HfTaC₂ (P4/mmm), neutral carbon vacancy defect (VC) (next to 4 Hf and 2 Ta), 32-site supercell
functional: DFT (r2SCAN)
average outward breathing displacement of the defect's nearest neighbours: 0.080 Å
maximum displacement of a host atom from its unrelaxed position: 0.142 Å

ordered CuInS₁.₅Se₀.₅ (C2)
functional: DFT-PBEsol
length of lattice vector a: 12.47 Å
b: 5.552 Å
lattice parameter c: 5.547 Å
conventional unit cell angle β: 116.3 °

ordered Hf₀.₅Zr₀.₅C (P4/mmm), oxygen substituting for carbon (OC) (next to 2 Hf and 4 Zr), 6.25% O substitution
functional: DFT (r2SCAN)
length of lattice vector a: 3.299 Å
lattice parameter c: 4.668 Å
average distance from the dopant site to its 6 nearest neighbors: 2.379 Å
change in average atomic volume: -0.418 %

AgAl (P2/m)
functional: EAM (force field)
remark: doubtful: it relaxed to a cell whose proportions differ from the given one's by over 8%
average volume per atom: 16.7 Å3/atom
lab value: AgAl (R-3m): volume = 17.18 Å³/atom (diffraction)

ZrTa₂C₃ (Immm), neutral carbon vacancy defect (VC) (site 2 of 2), 30-site supercell, all Δμ = 0 relative to the elemental phases
functional: DFT (r2SCAN)
defect formation energy: 0.71 eV

γ-TiCu(101) slab, thickness t = 8.3 Å
functional: DFT (r2SCAN)
surface energy: 2.41 J/m2

ordered Ga₀.₈Al₀.₂P₀.₄As₀.₆ (R3m)
functional: PET-OMat-S (machine-learned potential)
GH: 41.98 GPa
isotropic Young's modulus in the Voigt–Reuss–Hill (VRH) scheme: 104.1 GPa
C11: 129.3 GPa
C12: 39.18 GPa
C13: 30.54 GPa
C33: 139.4 GPa

β-GaAlO₃
functional: DFT-PBE
calculated minimum direct band gap: 3.491 eV
lab value: GaAlO3 (alloy, R-3c): band gap = 6.45 eV (film, XPS energy-loss onset)

α-Zr(0001) slab, thickness t = 15.4 Å
functional: DFT-PBEsol
surface energy: 1.77 J/m2
lab value: Zr (α (hcp), P63/mmc): mean surface energy = 1.9 J/m²

PtS₂ (P3̄m1), ultrathin sheet, 4 ML
functional: DFT (LDA)
calculated VBM–CBM gap: 0.34 eV
lab value: PtS2 (1T layered, P-3m1): band gap = 1.03 eV (few layers, film, 3.8 nm, 77 K, STS)

ordered Sb₂S₂.₅Se₀.₅ (Cm)
functional: HSE06@PBE
calculated VBM–CBM gap: 0.35 eV

Bi₂InSbS₂Te₄, neutral antisite bismuth on the tellurium sublattice (BiTe) (site 4 of 4) in a sheet, 20-site supercell
functional: DFT-PBEsol
remark: doubtful
total magnetization of the cell: 0.326 μB
maximum local spin moment: 0.057 μB

hexagonal-diamond Ge(112̄0) slab (P6₃/mmc), H-terminated 8.0 Å slab
functional: DFT-PBE
E_vac − E_VBM: 4.59 eV

TiMoRe2 (Fm-3m), (110) surface, 6.6 Å film
functional: r2SCAN+SOC
near-Fermi-level density of states (DOS, window half-width ≈ 0.2 eV): 1.044 states/eV per atom

ordered Zr₀.₅Ti₀.₅S₁.₅Se₀.₅ (P3m1), chlorine substituting for selenium (ClSe), on 1 of 4 sublattice sites
functional: r2SCAN+D3(BJ)
length of lattice vector a: 3.577 Å
lattice parameter c: 11.69 Å
average distance from the dopant site to its 3 nearest neighbors: 2.576 Å
change in average atomic volume: -0.313 %

ordered Mg₀.₂₅Cd₀.₅Zn₀.₂₅Se (I4̄)
functional: DFT-PBE
directionally averaged hole effective mass (harmonic mean): 0.247 mₑ

TaNbN(100) slab (P4/nmm), thickness t = 7.8 Å
functional: DFT-PBEsol
work function: 3.73 eV

In2GaTe2Se (P3m1), Si substituting for Ga, 1 in 4
functional: MACE-MPA-0 (machine-learned potential)
energy of substitution: 1.01 eV

InBi(100) slab (P4/nmm), thickness t = 14.9 Å
functional: DFT-PBE
work function: 4.03 eV

ScSn₃ (P6₃/mmc), neutral antisite scandium on the tin sublattice (ScSn), scandium-rich, 24 atoms/cell
functional: MACE-MPA-0 (machine-learned potential)
defect formation energy: -1.61 eV

CsTiI₂Cl (P4/mmm)
functional: DFT-PBEsol
density: 4.729 g/cc
avg. NN distance rNN: 2.896 Å
length of lattice vector a: 5.828 Å
lattice parameter c: 4.859 Å
average distance from Cl to its 2 nearest neighbors: 2.429 Å
average distance from I to its 2 nearest neighbors: 2.914 Å

MgSnO2 (Pm), neutral O vacancy (site 4 of 6), 24-atom cell, from the pure elements
functional: SevenNet-l3i5 (machine-learned potential)
remark: doubtful: it includes the strain energy of another functional's geometry
defect formation energy: 5.19 eV

ordered In₀.₇₅Ga₀.₂₅Se₀.₇₅S₀.₂₅ (Pm), ultrathin sheet, layer number N = 1
functional: PBEsol+D3(BJ)
CBM depth below vacuum: 4.45 eV

VW2Si4Ge2 (Cm)
functional: MACE-MPA-0 (machine-learned potential)
GH: 153.6 GPa
isotropic Young's modulus in the Voigt–Reuss–Hill (VRH) scheme: 371.5 GPa
maximum phonon frequency at Γ (simulation cell): 368.6 cm⁻¹
energy relative to the composition-weighted average of VW₂Si₆ and VW₂Ge₆ in their C2/m forms: 12.41 meV/atom
ν_VRH: 0.209
polycrystalline P-wave velocity: 6.812 km s⁻¹